1. FHfN in P4/nmm, tetragonal: DFT-r2SCAN average volume per atom 13.2 Å³ per atom
2. Br₃N₃S₄ in Cmcm, orthorhombic: r²SCAN+D4 average volume per atom 25.5 Å³ per atom
3. Bi₃Pt₄Sb₃Sn₆ in R3, rhombohedral: DFT-r2SCAN average volume per atom 27.1 Å³ per atom
4. sodium manganese dioxide (NaMnO₂) in I4₁/amd, tetragonal: r²SCANh average volume per atom 10.2 Å³ per atom [experimental value: NaMnO2 (C2/m): volume 10.70 Å³/atom (diffraction)]
5. BrGaSe in Pnnm, orthorhombic: r²SCAN+rVV10 average volume per atom 27.4 Å³ per atom
6. silver orthovanadate (Ag₃VO₄) in I-42m, tetragonal: r²SCAN+U average volume per atom 15.2 Å³ per atom [experimental value: Ag3VO4 (C2/c): volume 14.58 Å³/atom (100 K, diffraction)]
7. Na2OsVO6 in C2/m: r²SCAN+U average volume per atom 10.6 Å³ per atom
8. MgNaSb in P4/nmm, tetragonal: r²SCAN+rVV10 average volume per atom 27.1 Å³ per atom [experimental value: volume 27.57 Å³/atom (diffraction)]
9. vanadium tetrasulfide (VS₄) in P-1, triclinic, spin-unpolarized: r²SCAN+rVV10 average volume per atom 21.6 Å³ per atom [experimental value: VS4 (C2/c): volume 20.99 Å³/atom (diffraction)]
10. NNaOSi in Pca2₁, orthorhombic: DFT-r2SCAN average volume per atom 11.5 Å³ per atom
11. BrCl₇P₂ in P2₁, monoclinic: r²SCAN+D4 average volume per atom 28.7 Å³ per atom
12. Ca5CdSn3 in P63/mcm: DFT-r2SCAN average volume per atom 29.3 Å³ per atom
13. HoOCl in Pmmn: r²SCAN+rVV10 average volume per atom 21.2 Å³ per atom [experimental value: HoOCl (P4/nmm): volume 16.68 Å³/atom (diffraction)]
14. B₃MoSc in I4₁/amd, tetragonal: DFT-r2SCAN average volume per atom 9.9 Å³ per atom
15. alpha-boron: DFT-r2SCAN average volume per atom 7.2 Å³ per atom [experimental value: volume 7.32 Å³/atom (diffraction)]
16. Ge₂SiV₆ in P-62m, hexagonal: DFT-r2SCAN average volume per atom 14.0 Å³ per atom